First-principles data

Task: estimate the r2SCAN+rVV10 result for Cu3Ca3AsP2 (P6_3/mmc).
Answer: atomic volume 18.6 Å³ per atom

Q: What does r2SCAN meta-GGA give for caesium copper trichloride (C2/c)?
A: The crystallographic density Dx is 3.62 g/cm³, the formation energy ΔEcp relative to the most competing phases is -19 meV atom⁻¹ and the cohesion energy is 3.10 eV/atom.

Task: estimate the r2SCAN meta-GGA result for TcTi3 (Fm-3m).
Answer: magnetic moment per atom 0.72 μ_B/atom

Q: What does r2SCAN+rVV10 give for TlNaPo (Pnma)?
A: The atomic volume is 32.9 Å³ per atom.

Task: estimate the r2SCAN+rVV10 result for InSnCl3 (Cmcm).
Answer: crystallographic density Dx 3.91 g/cm³, formation energy ΔEcp relative to the most competing phases 75 meV atom⁻¹ and cohesion energy 3.10 eV/atom

Task: estimate the r2SCAN meta-GGA result for LuNiIn2 (Cmcm).
Answer: formation energy -0.48 eV/atom

Task: estimate the r2SCAN+U result for Ni4Li3F18 (P1).
Answer: magnetic moment per atom 0.04 μ_B/atom

Task: estimate the r2SCAN+rVV10 result for ZnPtC6N6 (Fm-3m).
Answer: magnetic moment per atom 0.00 μ_B/atom

Q: What does r2SCAN meta-GGA give for NiV4P (I422)?
A: The calculated electronic band gap is 0.00 eV.

Task: estimate the r2SCAN meta-GGA result for LaMnRuO6 (P4/nmm).
Answer: formation energy -2.10 eV/atom

Task: estimate the DFT (PBE) result for YNi3Al2 (P6/mmm).
Answer: formation energy -0.62 eV/atom

Q: What does r2SCAN meta-GGA give for CsCuO (P4/mmm)?
A: The atomic volume is 23.7 Å³ per atom.
In the lab, CsCuO (Ama2) shows a volume of 25.60 Å³/atom (diffraction).

Q: What does r2SCAN meta-GGA give for RuPI (P2_13)?
A: The atomic volume is 19.0 Å³ per atom.

Task: estimate the HSE06 hybrid DFT result for CdAsP (P4_322).
Answer: calculated minimum direct energy gap 1.18 eV

Q: What does r2SCAN with independent particles and HSE06's gap, at long wavelengths give for Ca4NaAs3 (P1) (gap: HSE06, wavelength: 589, thickness: 500)?
A: The static refractive index in the independent-particle approximation is 2.74 and the long-wavelength birefringence in the independent-particle approximation is 0.100.

Q: What does DFT (PBEsol) give for Be3Ni3FeSi (R3)?
A: The crystallographic density Dx is 6.30 g/cm³ and the density of states at the Fermi level is 0.46 per eV per atom.

Q: What does diffusion Monte Carlo on cohesion (with LDA's fixed nodes) give for Ca4SbPO (I4mm)?
A: The DMC atomization energy per atom is 4.13 eV/atom.

Task: estimate the DFT (PBE) result for RuErSi (Pnma) (remark: 4f moments left out).
Answer: magnetic moment per atom 0.00 μ_B/atom
Experiment gives it a saturation moment per atom of 2.1 μB (orthorhombic, 3 K, magnetization).

Task: estimate the r2SCAN meta-GGA result for ZnNb2Si (I4/mcm).
Answer: calculated electronic band gap 0.00 eV

Q: What does r2SCANh give for ordered Mg0.5Zn0.5P2 (Pc)?
A: The atomic volume is 21.3 Å³ per atom.

Task: estimate the r2SCAN meta-GGA result for SnBr2 (C2/c).
Answer: atomic volume 42.2 Å³ per atom

Task: estimate the r2SCAN+rVV10 result for tricesium bismuthide (Fm-3m).
Answer: crystallographic density Dx 5.14 g/cm³, formation energy ΔEcp relative to the most competing phases -106 meV atom⁻¹ and cohesion energy 1.75 eV/atom
In experiments on it, the density is 4.92 g/cm³ (β).

Task: estimate the r2SCAN+D4 result for LiOH·3H2O (P1).
Answer: crystallographic density Dx 1.58 g/cm³

Q: What does r2SCAN+rVV10 give for Zr2YTlS6 (P6_3/mcm)?
A: The calculated electronic band gap is 1.46 eV.

Task: estimate the r2SCAN meta-GGA result for Mg4AsPN6 (Cm).
Answer: magnetic moment per atom 0.00 μ_B/atom

Task: estimate the r2SCANh result for Na2O2 (P-62m).
Answer: calculated electronic band gap 3.60 eV

Q: What does HSE06 hybrid DFT give for Sn4AuRb5 (Cc)?
A: The calculated minimum direct energy gap is 1.36 eV.

Task: estimate the r2SCAN+rVV10 result for Ca2Ba2As2Te (R-3m).
Answer: formation energy -1.61 eV/atom

Task: estimate the HSE06 under pressure (with r2SCAN's cells and pressures) result for Cs3Li3As2 (R-3m).
Answer: dE_g/d(ln V) (HSE06) -3.31 eV and HSE06 volume deformation potential of the minimum direct band gap -3.64 eV

Q: What does HSEsol give for disilver sulfide (Cmcm)?
A: The calculated electronic band gap is 1.98 eV.
In experiments on Ag2S (P21/c), the band gap is 0.92 eV.

Task: estimate the DFT (PBE) result for In3Pd4Tm (P4/mmm).
Answer: bulk elastic modulus 112 GPa

Q: What does r2SCAN+D4 give for S2Cl3 (P-1)?
A: The formation energy is -0.23 eV/atom.